Calculations on the strontium platinum germanide SrPtGe3 (I4mm) (pH: 7) with a Pourbaix diagram (r²SCAN, with tabulated energies of ions and oxides) yield a thermodynamic driving force for aqueous decomposition at pH 7 and a potential of −0.5 V of 0.760 eV per atom, a mole fraction of constituent elements other than O and H leached or evolved as gas at −0.5 V, pH 7 of 70 % and a volume ratio of oxygen-containing solid products to the parent phase at pH 7 and −0.5 V of 0.00.